CeRuAsO (P4/nmm): calculated and measured properties

### Lattice constant a
| source | value | notes |
|---|---|---|
| DFT (PBEsol) | 4.056 Å | calculated |
| lab | 4.096 Å | - |

### Lattice constant c
| source | value | notes |
|---|---|---|
| DFT (PBEsol) | 7.912 Å | calculated |
| lab | 8.38 Å | - |